Computed values

According to r²SCAN+rVV10, SrPbZn2O2S2 (space group #156) (ε_[11-20] = -2.4%, uniaxial) has a volume of 18.9 Å³/atom.
At the HSE06 hybrid DFT level, NaAlSe2 (sodium aluminum selenide) (space group #164) shows a volume of 20.9 Å³/atom. Measurements on NaAlSe2 (C2/c) find a volume of 24.88 Å³/atom (diffraction).
At the Stillinger-Weber (force field) level, Hg2Zn2SeTe3 (space group #115) shows a volume of 29.4 Å³/atom.
At the rVV10 level, coronene (C24H12) (pressurized to 1 GPa) shows a lowest optical phonon at the zone centre (negative if imaginary) of 46.08 cm⁻¹.
According to MS-PBEl, intermetallic Ta4Cu5 (space group #139) has a density of states within about 0.2 eV of the Fermi level of 0.639 states/eV per atom.
At the SevenNet-l3i5 (machine-learned potential) level, YWO4 (yttrium tungsten oxide) (space group #65) (+3% biaxial strain parallel to (010)) shows an energy relative to the unstrained cell of 32.86 meV/atom and a mean in-plane stress, positive in tension of 12.19 GPa.
According to r2SCAN meta-GGA, LN-type ZnSnO3 has a volume of 11.3 Å³/atom.
According to revTPSS, Pb2CdBr6 (lead cadmium bromide) (space group #162) has a calculated band gap of 2.98 eV.
According to r2SCAN meta-GGA, intermetallic Ta8Nb3 (space group #12) (-3% biaxial strain in (001), no Poisson relaxation) has a mean distance to the nearest neighbour of 2.782 Å, a shortest distance from Nb to its first shell of neighbours of 2.773 Å and a longest distance from Nb to its first shell of neighbours of 2.850 Å.
According to MVS, Ag3Ge (silver germanide) (space group #194) has a density of states within about 0.2 eV of the Fermi level of 0.254 states/eV per atom.
According to r²SCAN+D3(BJ), BeHg4Se5 (beryllium mercury selenide) (space group #82) (remark: doubtful: it includes the strain energy of another functional's geometry) has a formation energy of -0.35 eV/atom.
According to SevenNet-0 (machine-learned potential), BAl2Sb2As (space group #156) (remark: without LO-TO splitting) has a highest zone-center phonon frequency of 540 cm-1.
At the DFT (PBEsol) level, intermetallic Ag2CuAl (space group #123) shows a lowest optical phonon at the zone centre (negative if imaginary) of 88.53 cm⁻¹.
At the PBEsol+D3(BJ) level, AgAuS2 (silver gold sulfide) (space group #12) shows a formation energy of -0.10 eV/atom.
At the LMBJ level, CdZnSe2 (cadmium zinc selenide) (space group #26) shows a hole mass (harmonic mean over directions) of 0.511 m_e.
At the RPA@r²SCAN level, Li6AsBi (space group P-6m2) (remark: doubtful: it includes the strain energy of another functional's geometry) shows a formation energy of -0.71 eV/atom.
According to r2SCAN meta-GGA, ZrPt5Ag2 (space group I4/mmm) has a density of 16.31 g/cm³, a mean distance to the nearest neighbour of 2.818 Å, a lattice constant a of 4.041 Å, a lattice constant c of 15.99 Å and a mean distance from the Pt site to its 12 nearest neighbours of 2.842 Å.
According to HSE06 hybrid DFT, intermetallic VAu2 (space group #63) (ε_[100] = -4.5%, uniaxial) (remark: doubtful) has a density of states within about 0.4 eV of the Fermi level of 0.315 states/eV per atom, a largest spin moment on one atom of 2.494 μB, an energy relative to the unstrained cell of 19.25 meV/atom and a uniaxial stress, positive in tension of -8.935 GPa.
According to r²SCAN+D3(BJ), TaMo3S7Se (space group #156) has a volume of 18.6 Å³/atom.
At the HSE06+D3(BJ) level, C4Cl4S3 (space group #2) shows a calculated smallest direct gap of 3.167 eV.
At the r²SCAN+D3(BJ) level, CaIn2O4 (calcium indium oxide) (space group #139) (remark: doubtful: the cell is unstable against strain in DFT) shows an elastic constant C44 of 12.02 GPa and a Poisson's ratio (Hill average) of 0.369.
At the DFT (PBEsol) level, intermetallic NiCuAg (space group #74) (pressurized to 4.5 GPa) shows a density of states within about 0.2 eV of the Fermi level of 0.708 states/eV per atom.
At the MACE-MPA-0 (machine-learned potential) level, intermetallic Co2Pd3Ni (space group #12) shows a formation energy of 0.06 eV/atom.
According to r2SCAN meta-GGA, intermetallic LaYIr2Zn (space group #59) (pressurized to 4.5 GPa) has a lattice constant a of 5.836 Å, a lattice constant b of 8.346 Å, a lattice constant c of 8.324 Å, a density of 11.10 g/cm³, a mean distance to the nearest neighbour of 2.702 Å and a shortest distance from Ir to its first shell of neighbours of 2.528 Å.